DFT results

Compound & Space group & Functional & E$_{form}$ [eV atom⁻¹] & experimental value \\
\hline
W5Si3-type Cr$_5$Si$_3$ & - & r²SCAN & -0.19 & formation enthalpy -211.4 kJ/mol (tetragonal) \\
SiTe$_2$ & I4$_1$/acd, No. 142 & r²SCAN & -0.10 & - \\
Al$_2$SeO$_6$ & Pnnm, No. 58 & r²SCAN & -2.08 & - \\
Bi$_2$OF$_4$ & P2$_1$/m, No. 11 & r2SCAN+rVV10 & -2.30 & - \\
ZnIn(AsO$_4$)F$_2$ & Pna2$_1$, No. 33 & r²SCAN & -1.93 & - \\
BaLa$_2$ZnS$_5$ & I4/mcm, No. 140 & r²SCAN & -2.19 & - \\
zincblende Sn$_{0.5}$Si$_{0.5}$ & - & HSE06 & 0.15 & - \\
NiNb2O6 & P21/c & r2SCAN+U & -2.63 & - \\
Ni$_4$GeTe$_2$ & R$\bar{3}$m, No. 166 & PBEsol & -0.27 & - \\
SbTeI & C2/m, No. 12 & r2SCAN+D4 & -0.26 & formation enthalpy -55.9 kJ/mol (at 298 K, by electromotive force measurements) \\
TlFe$_3$Te$_3$ & P2$_1$/m, No. 11 & r²SCAN & -0.13 & - \\
Cu3Sb & P63/mmc & r²SCAN & 0.09 & Cu3Sb (phase not stated): formation enthalpy -2.5 kcal/mol, or -0.0271 eV/atom (298 K) \\
Ag$_7$TlSe & I4/mmm, No. 139 & r2SCAN+rVV10 & -0.09 & - \\
Hg$_3$S$_2$O$_6$ & P$\bar{1}$, No. 2 & rev-vdW-DF2 & -0.89 & - \\
LiZr$_3$C$_2$ON & P4/mmm, No. 123 & r²SCAN & -1.56 & - \\
B$_2$PS & P$\bar{3}$m1, No. 164 & r²SCAN & -0.41 & - \\